Crystal  Symmetry  System  Method  Result  measured
antifluorite dicalcium silicide  -  -  DD-r²SCANH  computed band gap 1.18 eV  Ca2Si (Pnma): band gap 0.9 eV (298 K, from conductivity slope or optical absorption edge, not stated which)
α-quartz germanium dioxide  -  -  r²SCAN+rVV10  volume 13.2 Å3/atom  volume 13.54 Å³/atom (298 K, diffraction)
NiLuSi2  Immm  -  DFT-r2SCAN  net spin moment 0.00 Bohr magnetons per atom  -
BiAsI3Br3  P-1  -  r²SCAN+D4  formation energy per atom -0.48 eV per atom  -
FeV2B6  R-3m  -  DFT-r2SCAN  volume 7.8 Å3/atom  -
CdGe2O5  P-1  -  DFT-HSE06  computed minimum direct band gap 3.76 eV; density 6.19 g cm⁻³; energy above the lowest-energy combination of other phases 12 meV atom⁻¹  -
Mn19O20  I222  -  r²SCAN+U  volume 13.4 Å3/atom  -
Ta2PdS5  C2/m  -  DFT-PBE  volume 19.6 Å3/atom  -
PaScF8  P4/mcc  -  DFT-r2SCAN  density 5.90 g cm⁻³; energy above the lowest-energy combination of other phases 23 meV atom⁻¹; cohesive energy (E_coh) 5.81 eV per atom  -
Cd3Tl2Se4  Pnma  -  r²SCAN+rVV10  net spin moment 0.00 Bohr magnetons per atom  -
Co5NiPt2  P4/mmm  transition: Curie  PBE force theorem, Monte Carlo  T_C from force-theorem J_ij 1100 K  -
TiPbBa2O6  P4/mmm  -  DFT-HSE06  volume 14.1 Å3/atom  -